Calculated properties

Formula; Space group; Case; observed; Theory; Remark; Calculated Eg^dir [eV]
2H-S2Sn; -; -0.75% uniaxial strain along [1-100]; unstrained S2Sn (CdI2 type (C6), P-3m1): smallest direct gap 2.88 eV (direct transition, optical absorption); GW (G0W0@PBE); -; 2.534
GeS2; I-42d, #122; on the lattice of GeSe2; -; DFT-LDA; doubtful: it relaxed to a cell whose proportions differ from the given one's by over 8%; 2.287
MgO; Fm-3m; -; band gap 7.5 eV (cubic); PBE0@PBE; -; 7.147
InGaN2; R3m; -; In0.5Ga0.5N (alloy, wurtzite, P63mc): band gap 1.75 eV (film, 295 K, optical absorption); r2SCAN meta-GGA; -; 0.559
zinc-blende CdS; F-43m; +4.5% biaxial strain in the (001) plane; unstrained CdS (sphalerite, F-43m): band gap 2.4 eV; HSE06@PBE; -; 1.782
Ca3Sb2; P-3m1; -; -; HSE06@PBE; -; 1.610
MgO2Zn; P-4m2, #115; -0.8% biaxial strain in the (100) plane; MgO2Zn (alloy, P63mc): band gap 4.5 eV (film); HSE06@PBE; -; 3.753
C2GeSi; P-4m2, #115; +2% biaxial strain in the (100) plane; -; HSE06@PBE; -; 2.517
NaCl-type BrNa; -; at 2 GPa; BrNa (Fm-3m) at ambient pressure: band gap 7.1 eV; HSE06 hybrid DFT; -; 5.567
cristobalite-type AsBO4; I-4, #82; -; -; PBE0@PBE; -; 7.970
AlN2Sc; R-3m, #166; -; -; DFT-LDA; -; 2.459
zinc-blende BeS; -; at 6 GPa; -; GW (G0W0@PBE); -; 7.278
zinc-blende BP; F-43m, #216; -1% uniaxial strain along [111]; BP (F-43m): smallest direct gap 4.25 eV (film, photo- and electroreflectance); HSE06 hybrid DFT; -; 4.271
As2Os; Pnnm, #58; on the lattice of FeAs2; -; HSE06 hybrid DFT; -; 1.791
Bi2ClO4Y; P4/mmm, #123; -; -; HSE06@PBE; -; 2.750
wurtzite ZnO; P63mc; +0.5% biaxial strain in the (0001) plane; unstrained ZnO (P63mc): band gap 3.3 eV (298 K); HSE06@PBE; -; 2.580
tetragonal rutile O2Sn; -; -1.5% biaxial strain in the (001) plane; unstrained O2Sn (rutile, P42/mnm): band gap 3.7 eV; HSE06@PBE; -; 2.911
HgS3Zn2; I-4m2, #119; -; -; GGA-PBEsol; -; 0.885
AlBN2; R-3m, #166; -; -; GGA-PBE; -; 3.441
wurtzite AlN; P6_3mc, #186; at 10 GPa; AlN (wurtzite, P63mc) at ambient pressure: band gap 6.1 eV (0 K); PBE0; -; 6.706
SrCd2As2; P-3m1; -; -; PW91; -; 0.250
fluorite-type SrCl2; Fm-3m; -1% biaxial strain in the (110) plane; unstrained SrCl2 (Fm-3m): band gap 7.5 eV (Cl K and L2); PBE0@PBE; -; 7.571
BiS2Tl; R-3m, #166; -; band gap 0.4 eV; rev-vdW-DF2; -; 0.295
wurtzite CuI; -; -; CuI (F-43m): band gap 2.95 eV; r²SCAN0; -; 3.804
AsNaZn; P4/nmm, #129; -; -; DFT-LDA; -; 0.487
CCaN2; R-3m, #166; -; -; GGA-PBE; -; 4.343
rock-salt IRb; Fm-3m, #225; -; band gap 6.1 eV (rocksalt); GGA-PBE; -; 3.769
BN; P-6m2, #187; -3% biaxial strain in the (0001) plane; BN (hexagonal (layered), P63/mmc): smallest direct gap 6.42 eV (film, 300 K, photocurrent excitation spectroscopy); HSE06@PBE; -; 6.093
ZnSiN2; P3m1; +1% biaxial strain in the (10-10) plane; -; HSE06 hybrid DFT; -; 1.927
CdSe2Zn; P3m1, #156; -; CdSe2Zn (alloy, F-43m): band gap 2.1 eV (experimental value quoted from Adachi's 2009 compilation); GGA-PBEsol; -; 0.638
zinc-blende AlP; F-43m; -1% uniaxial strain along [001]; unstrained AlP (F-43m): smallest direct gap 3.62 eV (experimental value from Madelung's handbook); GW (G0W0@LDA); -; 3.963
MgZnTe2; P-4m2; +0.5% biaxial strain in the (001) plane; -; HSE06 hybrid DFT; -; 2.474